Computed values

Formula; Symmetry; System; Functional; Remark; Result; observed
YSc₂InN₄; Cmmm; biaxially strained by +1% in the (001) plane; r²SCAN; -; computed smallest valence-to-conduction band gap at the same k-point 1.195 eV; -
CdSn₂I₆; C2/m; ε_[100] = +0.5%, uniaxial; LDA; -; computed smallest valence-to-conduction band gap at the same k-point 1.931 eV; -
orthorhombic GeS; Pnma; -; r2SCANh; -; computed smallest valence-to-conduction band gap at the same k-point 1.840 eV; smallest direct gap = 1.6 eV (single crystal, room-temperature absorption)
SnGe₅Se₅Te; P3m1; at 1 gigapascals; r2SCAN+SOC; -; computed smallest valence-to-conduction band gap at the same k-point 0.518 eV; -
Ga₂Sb₂TeS₃Se₂; P1; keeping the Ga₂Al₂TeS₃Se₂ lattice; HSE; -; computed smallest valence-to-conduction band gap at the same k-point 1.006 eV; -
CdHgBe₂Te₄; P3m1; -; HSE; -; computed smallest valence-to-conduction band gap at the same k-point 1.321 eV; -
K2LiAs; R3m; on the lattice of K2LiP; HSE; doubtful: it relaxed to a cell whose proportions differ from the given one's by over 8%; computed smallest valence-to-conduction band gap at the same k-point 0.473 eV; -
4H-SnS2; P63mc; +2% biaxial strain in the (0001) plane; DD-r2SCANH; -; computed smallest valence-to-conduction band gap at the same k-point 2.559 eV; unstrained SnS2 (CdI2 type (C6), P-3m1): smallest direct gap = 2.88 eV (direct transition, optical absorption)
3R-ScCuO₂; -; biaxially strained by +1.5% in the (112̄0) plane; r2SCAN0; -; "computed smallest valence-to-conduction band gap at the same k-point 4.710 eV; strain energy 6.246 meV atom⁻¹; average in-plane stress (tensile positive) 5.200 GPa"; unstrained ScCuO2 (3-layer polytype, R-3m): optical gap = 3.88 eV (powder, UV-vis absorption spectra)
B3 magnesium telluride; -; -; RS-DDH; -; computed smallest valence-to-conduction band gap at the same k-point 3.616 eV; band gap = 3.5 eV (quoted in the Experimental column of Table 1)
c-Zr3N4; I-43d; -; HISS; -; computed smallest valence-to-conduction band gap at the same k-point 2.050 eV; band gap = 1.6 eV (cubic (c-Zr3N4))
InSbF₆; C2/m; +1.5% [100]/[010] shear strain; DD-RSH-CAM+SOC; doubtful: the cells may differ in a second way, such as a distortion that only some of them made, so their differences needn't come from the stated change; computed smallest valence-to-conduction band gap at the same k-point 7.073 eV; -
SrNiTeO₆; P312; -; DD-RSH-CAM+SOC; -; computed smallest valence-to-conduction band gap at the same k-point 4.946 eV; -
hexagonal digallium trisulfide; P6₁; biaxially strained by -2% in the (0001) plane; DD-r2SCANH; -; computed smallest valence-to-conduction band gap at the same k-point 3.501 eV; unstrained Ga2S3 (Cc): band gap = 3.2 eV
CaCdZnO₃; P2₁/m; -; r²SCAN; -; computed smallest valence-to-conduction band gap at the same k-point 1.981 eV; -
alpha-plumbous oxide; P4/nmm; ε_[001] = +1.5%, uniaxial; rMGGAC; -; computed smallest valence-to-conduction band gap at the same k-point 2.784 eV; unstrained PbO (P4/nmm): smallest direct gap = 2.84 eV (300 K, optical absorption)
BaCuBSe₃; C2/m; at 2 gigapascals; HSE; -; computed smallest valence-to-conduction band gap at the same k-point 1.670 eV; -
CaSbO₂Cl; P2₁/m; biaxially strained by -2% in the (001) plane; GGA-PBEsol; -; computed smallest valence-to-conduction band gap at the same k-point 3.814 eV; -
Mg₂Hg₂ZnS₅; R3m; keeping the Cd₂Hg₂ZnS₅ lattice; LDA; -; computed smallest valence-to-conduction band gap at the same k-point 0.329 eV; -
Hf2TiGeC4; P3m1; on the lattice of Hf2TiSiC4; HSE; -; computed smallest valence-to-conduction band gap at the same k-point 1.898 eV; -
BaLaNO; R3m; +1% biaxial strain in the (10-10) plane; AM05; -; computed smallest valence-to-conduction band gap at the same k-point 0.929 eV; -
LiCdSeI; R3m; on the lattice of LiHgSeI; SCAN0; -; computed smallest valence-to-conduction band gap at the same k-point 3.244 eV; -
Pb₄MgS₄Se; R3̄m; -; GGA-PBEsol; doubtful: the gap is so narrow that the bands may be crossed or inverted; computed smallest valence-to-conduction band gap at the same k-point 0.400 eV; -
CaO (burnt lime); -; biaxially strained by -0.8% in the (111) plane; GGA-PBEsol; -; computed smallest valence-to-conduction band gap at the same k-point 3.885 eV; unstrained CaO (NaCl structure, Fm-3m): smallest direct gap = 6.88 eV (2 K, at X)